Ta2V3MoC6 (P3m1, no. 156) | PBEsol | mean atomic volume: 9.8 Å³/atom
LaPdInO4 (I4mm, no. 107), at 8 GPa | MACE-MPA-0 (machine-learned potential) | mean atomic volume: 13.0 Å³/atom
CdAg6Cl8 (Fm-3m, no. 225) | GFN1-xTB (tight binding) | mean atomic volume: 22.5 Å³/atom
Ti2SiGe (P-6m2), +2% biaxial strain in the (11-20) plane | PBEsol | mean atomic volume: 17.1 Å³/atom
W2TiRuO8 (P2/m, no. 10) | PBE | mean atomic volume: 11.1 Å³/atom
Zn2HfSnO6 (R3), -0.5% uniaxial strain along [0001] | SevenNet-l3i5 (machine-learned potential) | mean atomic volume: 11.8 Å³/atom
ZrWO4 (P4/mmm, no. 123) | PBEsol | mean atomic volume: 10.3 Å³/atom
TaNbSb2 (Imm2) | PBE | mean atomic volume: 21.4 Å³/atom
tetragonal strontium hafnate | LDA | mean atomic volume: 13.1 Å³/atom
sudburyite (palladium antimonide), +3% biaxial strain in the (10-10) plane | revTPSS | mean atomic volume: 20.5 Å³/atom; vs measured: unstrained PdSb (P63/mmc): volume = 20.10 Å³/atom (diffraction)
Cd3ZnS2Se2 (Cm, no. 8) | MACE-MPA-0 (machine-learned potential) | mean atomic volume: 26.6 Å³/atom
NbSiP (P4/nmm, no. 129) | PET-OMat-S (machine-learned potential) | mean atomic volume: 15.3 Å³/atom
Ge2STe (R3m, no. 160) | PBEsol | mean atomic volume: 22.4 Å³/atom
Ge3SiC4 (P3m1, no. 156) | rev-vdW-DF2 | mean atomic volume: 16.6 Å³/atom
HfSiCSn (Pmm2, no. 25) | MACE-MPA-0 (machine-learned potential) | mean atomic volume: 17.9 Å³/atom
15R-zinc sulfide | PBE | mean atomic volume: 20.2 Å³/atom; vs measured: volume = 19.85 Å³/atom (15-layer polytype, diffraction)
WSSe (R3m, no. 160) | PBE+D3(BJ) | mean atomic volume: 18.5 Å³/atom
LiAg3Cl4 (P-43m, no. 215) | PET-OMat-S (machine-learned potential) | mean atomic volume: 25.8 Å³/atom
Cu2NiAl (F-43m) | PBE | mean atomic volume: 12.1 Å³/atom
SnGe3 (R3m, no. 160) | PET-MAD-S 1.6 (machine-learned potential) | mean atomic volume: 26.1 Å³/atom
GaAlSb2 (P3m1, no. 156) | MACE-MPA-0 (machine-learned potential) | mean atomic volume: 29.9 Å³/atom
Ba2SnZrO6 (P4/mmm) | SevenNet-0 (machine-learned potential) | mean atomic volume: 15.1 Å³/atom
PrCrSe3 (Pm-3m, no. 221) | PBEsol | mean atomic volume: 22.1 Å³/atom
Sc2AlIn3N6 (P1, no. 1), at 7.5 GPa | PBEsol | mean atomic volume: 13.6 Å³/atom
beta-Si3N4 (P63/m), +1% uniaxial strain along [0001] | PBE | mean atomic volume: 10.7 Å³/atom; vs measured: unstrained Si3N4 (P63/m): volume = 10.39 Å³/atom (200 K, diffraction)
MgSnO2 (P4mm, no. 99) | LDA | mean atomic volume: 16.8 Å³/atom
A-type yttrium oxide | PET-OMat-S+D3(BJ) (machine-learned potential) | mean atomic volume: 13.5 Å³/atom; vs measured: Y2O3 (Ia-3): volume = 15.07 Å³/atom (298 K, diffraction)
In4Sb3N (P-43m, no. 215) | rVV10 | mean atomic volume: 30.8 Å³/atom
CuCrTiS4 (Imma), -0.5% biaxial strain in the (100) plane | MACE-MPA-0 (machine-learned potential) | mean atomic volume: 17.7 Å³/atom
Ti2CoCu (P4/mmm), -0.5% biaxial strain in the (100) plane | PET-OMat-S (machine-learned potential) | mean atomic volume: 13.8 Å³/atom
YAl3B2N6 (P3m1, no. 156) | PBE | mean atomic volume: 10.1 Å³/atom
SiCO4 (C2, no. 5), at 7.5 GPa | PBEsol | mean atomic volume: 11.0 Å³/atom